Computed values

r2SCAN+SOC run on Ni2In3 (space group P-3m1), (0001) surface, 5.4 Å film finished: calculated band gap = 0.00 eV
HSE06@PBE run on Mo3S4Se2 (space group Cm), sheet, 2 layers finished: calculated band gap = 1.58 eV
HSE06@PBE run on monoclinic CdHgZnS3 (010) (space group Cm), 6.1 Å slab finished: calculated band gap = 2.49 eV
HSE06@PBE run on trigonal InGaSe2 (space group P-3m1), two-dimensional crystal, number of layers: 1 finished: calculated band gap = 2.35 eV
HSE06@PBE run on alpha-ZnP2 (001), 18.4 Å slab finished: calculated band gap = 2.13 eV; vs expt.: bulk ZnP2 (P41212): band gap 2.18 eV (single crystal, 293 K)
PBE+D3 run on rhombohedral LaAgO2 (11-20) (space group R-3m), 7.7 Å slab finished: calculated band gap = 2.47 eV
PBE0@PBE run on trigonal ZrMo2O8 (space group P-3m1) finished: calculated band gap = 5.63 eV
HSE06@PBE run on monoclinic CdZn3S3Se (space group Cm) finished: calculated band gap = 2.44 eV